Simulation summary

## titanium oxydifluoride (R-3, No. 148)
r²SCAN results
volume: 17.5 Å3/atom

## cesium chloride (Amm2, No. 38)
r2SCAN+rVV10 results
volume: 37.1 Å3/atom
experimental value: CsCl (Pm-3m): volume 35.04 Å³/atom (diffraction)

## MgTaBO5 (C2/c, No. 15)
PBE results
volume: 10.6 Å3/atom

## intermetallic PdPt2CuZn2 (P4/mmm, No. 123)
r²SCAN results
volume: 13.8 Å3/atom

## intermetallic ScMn6GaSn5 (P-6m2, No. 187)
r²SCAN results
volume: 18.2 Å3/atom

## intermetallic Co9Pt (Amm2, No. 38)
r²SCAN results
volume: 11.2 Å3/atom

## elpasolite Cs2NaInF6
r²SCAN results
volume: 17.6 Å3/atom
experimental value: volume 17.65 Å³/atom (diffraction)

## orthorhombic chromium monoboride
r²SCAN results
volume: 8.3 Å3/atom
experimental value: volume 8.55 Å³/atom (diffraction)

## cobalt chromium fluoride CoCrF5 (C2/c, No. 15)
r2SCAN+U results
volume: 12.0 Å3/atom

## potassium molybdenum oxide K5Mo11O31 (Pm, No. 6)
r2SCAN+U results
volume: 12.7 Å3/atom

## vanadium(III) oxyfluoride (P21/c, No. 14)
r²SCAN results
volume: 10.1 Å3/atom

## cesium tetraiodomercurate(II) (P21/m, No. 11)
PBE results
volume: 54.1 Å3/atom
experimental value: Cs2HgI4 (P21): volume 50.80 Å³/atom (diffraction)

## CaCuFe2O5 (P21/m)
r²SCAN results
volume: 10.5 Å3/atom

## intermetallic Li11Sn4 (Pm-3m, No. 221)
r²SCAN results
volume: 18.9 Å3/atom

## K2MgP2 (P-421m)
r2SCAN+rVV10 results
volume: 24.8 Å3/atom

## strontium copper zinc oxide SrCu2ZnO4 (P4/mmm, No. 123)
r²SCAN results
volume: 13.4 Å3/atom

## potassium ruthenium oxide KRuO3 (R-3c, No. 167)
r2SCAN+rVV10 results
volume: 14.3 Å3/atom

## silver tin telluride Ag2SnTe3 (Cc, No. 9)
r²SCAN results
volume: 33.6 Å3/atom

## yttrium copper indium selenide Y2CuInSe4 (Cmcm, No. 63)
r2SCAN+rVV10 results
volume: 25.0 Å3/atom

## NaPbBrF2 (I4mm, No. 107)
r2SCAN+rVV10 results
volume: 19.4 Å3/atom

## YReOs2B2 (Cmmm)
BEEF-vdW results
volume: 13.7 Å3/atom

## Cs5Nb2S4Cl9 (Immm, No. 71)
PBE results
volume: 33.0 Å3/atom

## dicalcium nitride (R-3m, No. 166)
PBE results
volume: 24.1 Å3/atom
experimental value: volume 24.02 Å³/atom (298 K, diffraction)

## Sn2SbSe2I3 (Cmc21, No. 36)
r2SCAN+rVV10 results
volume: 33.1 Å3/atom

## intermetallic Rb2BaCdBi2 (Pmc21, No. 26)
r2SCAN+rVV10 results
volume: 38.8 Å3/atom

## GeB4O8 (Ccce, No. 68)
r2SCAN+rVV10 results
volume: 12.8 Å3/atom

## Na3As-type sodium phosphide
LAK results
volume: 22.4 Å3/atom
experimental value: volume 23.32 Å³/atom (165 K, diffraction)

## FeCo4Al3 (Im-3m)
r²SCAN results
volume: 11.3 Å3/atom

## ruthenium tantalum antimonide Ru2TaSb (I4/mmm, No. 139)
r²SCAN results
volume: 16.0 Å3/atom

## scandium manganese hydride ScMnH8 (P-4, No. 81), no spin
r²SCAN results
volume: 6.3 Å3/atom

## GeTcO4 (Cmcm, No. 63)
r²SCAN results
volume: 11.8 Å3/atom

## ruthenium iridium beryllium silicide Ru2Ir3Be4Si (R-3m, No. 166)
r²SCAN results
volume: 11.1 Å3/atom